DFT results

Task: estimate the MS1 result for Ti3B2 (space group P4/mbm, no. 127).
Answer: formation energy -0.56 eV/atom

Q: What does PBEsol give for Ga2SeTe2 (space group Cc, no. 9) ((010) in-plane biaxial strain of -1%)?
A: The theoretical band gap is 0.87 eV.
Measurements on unstrained Ga2SeTe2 (defect zincblende with ordered vacancy planes, F-43m) find a band gap of 1.22 eV (optical transmission and reflectance).